Computed values

[revPBE] α-Ga: volume = 21.1 Å³/atom; vs experiment: volume = 19.59 Å³/atom (diffraction)
[PBE+D3] rhombohedral ordered In0.5Ga0.5Te (No. 160): energy of formation = -0.36 eV/atom
[PBE] orthorhombic Fe2PtPd2Ni3 (No. 25): density of states within about 0.2 eV of the Fermi level = 0.845 states/eV per atom, spin polarisation near the Fermi level = -61.01 %, largest spin moment on one atom = 3.147 μB
[rSCAN] hexagonal InGaO3 (No. 194): energy of formation = -1.96 eV/atom
[TPSS] monoclinic ordered Ga0.25Al0.75N (No. 9): theoretical smallest direct gap = 3.265 eV; vs experiment: Ga0.25Al0.75N (alloy, wurtzite, P63mc): band gap = 5.25 eV (film, 300 K, deep-UV photoluminescence)
[PBEsol] orthorhombic ordered Sn0.5Ge0.25Si0.25 (No. 25), (100) biaxial strain, ε = -0.75%: density of states within about 0.2 eV of the Fermi level = 0.069 states/eV per atom, energy relative to the unstrained cell = 1.252 meV/atom, mean in-plane stress, positive in tension = -0.861 GPa
[PBEsol] TiNbO4 (Cmmm), +1% biaxial strain in the (001) plane: longest distance from Nb to its first shell of neighbours = 2.034 Å, strain normal to the (001) plane = -0.864 %
[PBE+U] tetragonal Sr8RuMn3O16 (No. 139): largest spin moment on one atom = 3.560 μB